When Ti2N2ICl [Pmmn] is calculated with r²SCAN, the density is 4.07 g cm⁻³, the ΔE vs. competing phases is 17 meV/atom and the density of states at the Fermi level is 0.016 per eV per atom.
We ran r²SCAN on rhodium(III) oxide hydroxide [P2_12_12_1] and found that its computed direct band gap is 1.40 eV.
When Cs2BaSnI6 [P4/mmm] is calculated with HSEsol, the V/N is 53.0 Å³ per atom.
When ScPt2Ge [Pnma] is calculated with r²SCAN, the computed band gap is 0.00 eV.
When CaCu3Ga2Ru2O12 [C2/m] is calculated with r²SCAN, the heat of formation is -1.49 eV/atom.
We ran r2SCAN+U on Sr7V2O10 [I4/mmm] and found that its density is 4.93 g cm⁻³ and its density of states at the Fermi level is 0.159 per eV per atom.
We ran r2SCAN+rVV10 on Na2LaGdTe4 [Cccm] and found that its maximum local magnetic moment is 7.03 Bohr magnetons, its net magnetization is 0.00 T and its magnetic energy difference ΔE = E_other − EFM (lowest-energy other order) is -5 meV per magnetic atom.
We ran DD-RSH-CAM on common salt and found that its offset of the lowest direct gap above the band gap calculated with DD-RSH-CAM is 0.00 eV.
We ran r2SCAN+U on MnSnO4 [P2_1/c] and found that its maximum local magnetic moment is 2.61 Bohr magnetons, its net magnetization is 0.00 T and its magnetic energy difference ΔE = E_other − EFM (lowest-energy other order) is -8 meV per magnetic atom.
When PH3S [P2_1/c] is calculated with r2SCAN+D4, the computed direct band gap is 3.50 eV.
When La2NiPt [Amm2] is calculated with r²SCAN, the computed band gap is 0.00 eV.
We ran PBEsol, on the structure from HSE06, of the electrons alone, at long wavelengths on MnCN2 [P63/mmc] and found that its refractive index calculated with the PBEsol functional is 2.673 and its birefringence at the GGA-PBEsol level is 1.214.
When KLi2NbO4 [P63cm] is calculated with r2SCANh, the total magnetic moment per atom is 0.00 μB/atom.
We ran r²SCAN on Sm4Mg13Ni4Cd3 [Cmmm] (remark: 4f moments left out) and found that its total magnetic moment per atom is 0.00 μB/atom.
We ran PBE on beta-W-type Nb3In and found that its total magnetic moment per atom is 0.00 μB/atom.
In the lab, Eu2In (Pnma) shows a volume of 35.63 Å³/atom (diffraction). When Eu2In [Pnma] is calculated with PBE, the V/N is 33.7 Å³ per atom.
We ran PBE against the same mixture on Cu3MoO6 [P1] (compare: mixture) and found that its formation energy from competing phases (GGA-PBE) is 94 meV/atom.
When Zn3SnO2N2 [Pm] is calculated with TASK, the computed difference between the minimum direct gap and the fundamental gap with the TASK functional is 0.00 eV.
When Ba2Cd(BO3)2 [C2/m] is calculated with r2SCANh, the heat of formation is -2.71 eV/atom.
Measurements on EuBO3 (P-1) find a volume of 11.64 Å³/atom (diffraction). We ran r²SCAN on europium(III) borate [R-3c] and found that its V/N is 12.7 Å³ per atom.
We ran PBE on La7Ni3 [P6_3mc] and found that its density is 6.65 g cm⁻³, its ΔE vs. competing phases is -14 meV/atom, its cohesive energy of the solid is 4.62 eV/atom and its density of states at the Fermi level is 1.10 per eV per atom.
We ran PBE on U2BN [R-3m] and found that its heat of formation is -0.74 eV/atom.
When A15 Nb3Os [Pm-3n] is calculated with PBE, the heat of formation is -0.27 eV/atom.
When LuBiTe2S [Pnma] is calculated with HSE06, the computed band gap is 1.73 eV.
When Cs3RbOBr2 [Immm] is calculated with r2SCAN+rVV10, the heat of formation is -1.66 eV/atom.
When HeCs2SiF6 [P-3m1] is calculated with r2SCAN0, the computed band gap is 9.87 eV.
When dipotassium hexaiodorhenate [P4/mnc] is calculated with r2SCAN+rVV10, the maximum local magnetic moment is 2.12 Bohr magnetons, the net magnetization is 0.00 T and the magnetic energy difference ΔE = E_other − EFM (lowest-energy other order) is -16 meV per magnetic atom.
We ran PBE on La3Y4Pd3 [P6_3mc] and found that its heat of formation is -0.54 eV/atom.
We ran r²SCAN on CaMo2O7 [Cmme] and found that its heat of formation is -2.44 eV/atom.
We ran PBE on W3MoC4 [P-6m2] and found that its K0 is 376 GPa.
When Pt2Sn3 [P6_3/mmc] is calculated with PBE, the total magnetic moment per atom is 0.00 μB/atom.
We ran r²SCAN on LuZn2 [Imma] and found that its density is 9.15 g cm⁻³, its ΔE vs. competing phases is -44 meV/atom, its cohesive energy of the solid is 2.84 eV/atom and its density of states at the Fermi level is 0.44 per eV per atom.